Simulation summary

We ran r²SCAN on TlIrTeO6 in Imma and found that its V/N is 14.2 Å3/atom.
When Co3HfSc2 in P-3m1 is calculated with r²SCAN, the V/N is 15.6 Å3/atom.
We ran r2SCAN+rVV10 on C14H18Br2I2N2 in P-1 and found that its V/N is 11.8 Å3/atom. Measurements on it find a volume of 12.17 Å³/atom (120 K, diffraction).
We ran r²SCAN on Co2Sr2LiN3 in C2/c and found that its V/N is 14.8 Å3/atom.
When BaCuVS3 in Cmcm is calculated with r²SCAN, the V/N is 20.2 Å3/atom.
We ran r²SCAN on Mg6SrSi2 in P4/mmm and found that its V/N is 22.6 Å3/atom.
We ran r²SCAN on Rh4TiY2Ge3 in P-4m2 and found that its V/N is 17.6 Å3/atom.
We ran r2SCAN+U+rVV10 on FeSO3·3H2O in P21/c and found that its V/N is 8.9 Å3/atom.